Ca3AsBr3 (Pm-3m) was studied in PET-OMat-S (machine-learned potential), where its formation energy per atom equals -1.87 eV/atom.
anti-CdI2-type dititanium monoxide was studied in GGA-PBEsol, where its mean atomic volume equals 11.9 A^3/atom.
Within GGA-PBEsol, RuB2 (Pmmn) (+1% biaxial strain in the (010) plane, other dimensions held) is found to have a density of states N(E) averaged over approximately EF ± 0.2 eV of 0.224 states/eV per atom, a free-carrier plasma energy averaged over all directions of 3.550 eV, a directionally averaged resistivity–mean free path product of 18.98 10⁻¹⁶ Ω m², a ΔE vs. the undeformed cell of 4.031 meV atom⁻¹ and a half-trace of the in-plane stress tensor (compression negative) of 7.108 GPa.
Within rVV10, TiAs2O6F2 (P-3m1) (remark: doubtful) is found to have a me* of 0.81 m_e.
InSbSeTe2 (C2/m) was studied in PET-MAD-S 1.6+D3(BJ) (machine-learned potential), where its mean atomic volume equals 29.9 A^3/atom.
Ti3Mo2Pt (P4/mmm) was studied in TM, where its density of states N(E) averaged over approximately EF ± 0.2 eV equals 1.004 states/eV per atom.
Within LDA (VWN), BiAgEu (P6_3mc) is found to have a magnetization M of 2.33 Bohr magnetons per atom.
Within HSE, Ca2Mg3La (P4/mmm) is found to have a density of states N(E) averaged over approximately EF ± 0.2 eV of 0.790 states/eV per atom.
Within r²SCAN, Ga8PdNi3 (Pm-3m) is found to have a mean atomic volume of 15.4 A^3/atom.
Within rMGGAC, Zn3PBrI2 (Pm) is found to have an orientationally averaged effective hole mass (harmonic average) of 0.497 m_e.
Within HISS, Cd2SSe (I41/amd) (-1.5% biaxial strain in the (001) plane) is found to have a computed minimum vertical band gap of 2.000 eV, a ΔE vs. the undeformed cell of 4.447 meV atom⁻¹ and a half-trace of the in-plane stress tensor (compression negative) of -2.297 GPa.
Within r2SCAN+D3(BJ), LiNaH4O2BrI (Pm) (P = 8 GPa) is found to have a static k value of 5.9.
Au2MgBa (R-3m) was studied in AM05, where its density of states N(E) averaged over approximately EF ± 0.2 eV equals 0.468 states/eV per atom, its mean carrier speed at the Fermi energy equals 6.344 10⁵ m/s, its G_Hill equals 26.25 GPa, its Young's modulus (Voigt–Reuss–Hill average) equals 66.94 GPa, its C11 equals 101.1 GPa and its C12 equals 40.84 GPa.
VIrGa (P-62m) was studied in MACE-MPA-0 (machine-learned potential), where its mean atomic volume equals 14.3 A^3/atom.
Within SevenNet-l3i5+D3(BJ) (machine-learned potential), BeZnGe2As4 (I-4) is found to have a lowest optical-branch frequency at the BZ center (negative for an imaginary mode) of 70.46 1/cm.
When Ta2O5 (C2/c) is measured, a = 12.785, b = 4.854, c = 5.528 Å (X-ray powder diffraction, on the paper's own axes). When Ta2O5 (phase not stated) at ambient pressure is measured, the density is 8.2 g/cm³ (printed as specific gravity). Within r²SCAN, B-Ta2O5 (C2/c) (at 3 GPa) is found to have a lattice constant a of 12.76 Å, a unit-cell parameter b of 4.830 Å, a lattice parameter c of 5.497 Å, a mass per unit volume of 8.952 g/cc, an average distance from each atom to its closest neighbor of 1.888 Å and a shortest Ta–neighbor distance in the first coordination shell of 1.836 Å.
Within PET-OMAD-S (machine-learned potential), Sc2InAl2N5 (R3m) is found to have a formation energy per atom of -1.26 eV/atom.
AgY (Pm-3m) was studied in r²SCAN, where its mean free path le of conduction electrons at 300 K equals 7.429 nm.
FeV3 (Pm-3n) (-2.25% biaxial strain parallel to (001)) was studied in AM05, where its density of states N(E) averaged over approximately EF ± 0.2 eV equals 0.792 states/eV per atom, its ΔE vs. the undeformed cell equals 20.46 meV atom⁻¹ and its half-trace of the in-plane stress tensor (compression negative) equals -12.32 GPa.
Within r²SCAN, Pd2Ta (Immm) (+3.6% biaxial strain parallel to (001)) is found to have a lowest optical-branch frequency at the BZ center (negative for an imaginary mode) of 99.18 1/cm.
ScGa2AlN4 (P2/m) was studied in GGA-PBEsol, where its me* equals 0.29 m_e.
Within PET-OMAD-S (machine-learned potential), L10 AuCu (P4/mmm) (+1% uniaxial strain along [100]) is found to have a lowest optical-branch frequency at the BZ center (negative for an imaginary mode) of 145.4 1/cm.
Sb2Se2BrCl (Pm) was studied in AFQMC, where its energy of cohesion equals 2.768 eV/atom.
Within PBEsol+DMFT, Hg2NiCo (P4/mmm) is found to have a maximum long-time d-shell magnetic moment in the paramagnetic phase of 0.958 Bohr magnetons, a largest instantaneous d-shell magnetic moment of 1.584 Bohr magnetons and a quasiparticle mass enhancement of 2.685.
BiBaK (F-43m) was studied in GGA-PBEsol, where its computed band gap equals 0.71 eV.
Ga2Ir2YMg (P-3m1) (+1% biaxial strain parallel to (0001)) was studied in r²SCAN (remark: without LO-TO splitting), where its highest phonon wavenumber at q = 0 (without LO–TO splitting) equals 293 1/cm.
Within DD-r2SCANH, SnZn4GeO8 (F-43m) is found to have a computed minimum vertical band gap of 3.785 eV.
Within GGA-PBEsol, HfScP2 (I4_1/amd) is found to have an electron-phonon resistivity at 300 K of 17.7 μΩ cm.
Within GGA-PBEsol, CaNbP (P4/nmm) (on the lattice of CaZrP) is found to have a density of states N(E) averaged over approximately EF ± 0.2 eV of 0.886 states/eV per atom, a free-carrier plasma energy averaged over all directions of 2.736 eV, a Drude plasma frequency for light polarized in the basal plane of 3.016 eV, an intraband plasma frequency ωp (E ∥ c) of 2.065 eV, a directionally averaged resistivity–mean free path product of 18.45 10⁻¹⁶ Ω m² and an ab-plane ρ × λ of 16.49 10⁻¹⁶ Ω m².
NbTaSi2C4 (P3m1) (-2.4% uniaxial strain along [11-20]) was studied in HSE, where its density of states N(E) averaged over approximately EF ± 0.2 eV equals 0.278 states/eV per atom, its ΔE vs. the undeformed cell equals 7.762 meV atom⁻¹ and its axial stress under uniaxial loading (tensile positive) equals -8.829 GPa.
Mo3Nb2HfN6 (P312) was studied in HSE, where its density of states N(E) averaged over approximately EF ± 0.4 eV equals 0.295 states/eV per atom.
Within r2SCAN+rVV10, AgCuAl4 (R-3m) (on the lattice of RuCuAl4) is found to have a density of states N(E) averaged over approximately EF ± 0.2 eV of 0.263 states/eV per atom.